Simulation summary

Calculations on BaMgPt2In (space group F222) with LDA yield a volume of 22.2 Å³ per atom.
Calculations on L12 Pd3Ti (uniaxial [111] strain of -3%) with OFR2 yield an energy relative to the unstrained cell of 13.52 meV/atom and a uniaxial stress, positive in tension of -9.944 GPa.
Calculations on Sn2SiGe2 (space group Imm2) with SevenNet-l3i5 (machine-learned potential) yield a longitudinal speed of sound in a polycrystal of 4.098 km/s, a transverse speed of sound in a polycrystal of 1.912 km/s and an elastic Debye temperature of 213.3 K.
With PET-OMAD-S (machine-learned potential), we obtain for ordered Na0.5Rb0.5Au (space group #123) a shear modulus (Hill average) of 9.45 GPa, a Young's modulus (Hill average) of 24.77 GPa, an elastic constant C11 of 25.01 GPa, an elastic constant C12 of 21.19 GPa, an elastic constant C13 of 13.60 GPa and an elastic constant C33 of 53.60 GPa.
Calculations on YZn2Ga2 (space group I4/mmm) (at 1.5 GPa) with r2SCAN+SOC yield a density of states within about 0.2 eV of the Fermi level of 0.232 states/eV per atom.
Calculations on Pd5Se2Sn (space group #139) (+3% (001) biaxial strain, out-of-plane dimension fixed) with rVV10 (remark: doubtful) yield an energy relative to the unstrained cell of 13.97 meV/atom.
With r2SCAN, we obtain for ordered Cd0.8Hg0.2Se (space group #160) (remark: without LO-TO splitting) a highest zone-center phonon of 196 cm⁻¹.
With r2SCAN, we obtain for La2Au4Zn2GaSn (space group C222) a volume of 21.8 Å³ per atom.
With PBE0, we obtain for O18Se7Te (space group #146) (remark: doubtful: it includes the strain energy of another functional's geometry) an energy of mixing from Te4O9 and Se4O9 in the R-3 structure of -45.64 meV/atom.
With HSE06+D3(BJ), we obtain for ordered VTe0.5Se1.5 (space group #164) a magnetic moment of 0.40 μB per atom.
With PBEsol, we obtain for Cu3Li5 (space group #123) a lowest optical phonon at the zone centre (negative if imaginary) of 30.94 cm⁻¹, a resistivity from phonons at 300 K (in the basal plane) of 6.645 μΩ cm, a resistivity from phonons at 300 K (along c) of 15.53 μΩ cm, an electron-phonon coupling constant λ of 0.373 and an electrons' mean free path at 300 K of 10.95 nm.
With MACE-MPA-0 (machine-learned potential), we obtain for C4Hf2MoV (space group #47) a bulk modulus of 287 GPa.
Calculations on CaMgSeS (space group Amm2) (-3.6% uniaxial strain along [010]) with MACE-MPA-0 (machine-learned potential) yield a lowest optical phonon at the zone centre (negative if imaginary) of -139.6 cm⁻¹.
Calculations on GeO8Se2Tl2 (space group #166) with PBEsol yield a hole mass (harmonic mean over directions) of 2.381 m_e, a shear modulus (Hill average) of 11.00 GPa, a Young's modulus (Hill average) of 29.74 GPa, an elastic constant C11 of 65.31 GPa and an elastic constant C12 of 34.18 GPa.
With r2SCAN, we obtain for wolframite-type MoNiO4 (-1% equibiaxial strain in (001)) (remark: not the ground state) a largest spin moment on one atom of 1.639 μB, an energy relative to the unstrained cell of 1.913 meV/atom and a mean in-plane stress, positive in tension of -2.934 GPa. As measured, unstrained MoNiO4 (C2/m) has an ordered moment of 1.62 μB (for Ni, 1.5 K, neutron powder diffraction).
Calculations on Al3CoRu2 (space group #123) with r2SCAN yield a volume of 12.7 Å³ per atom.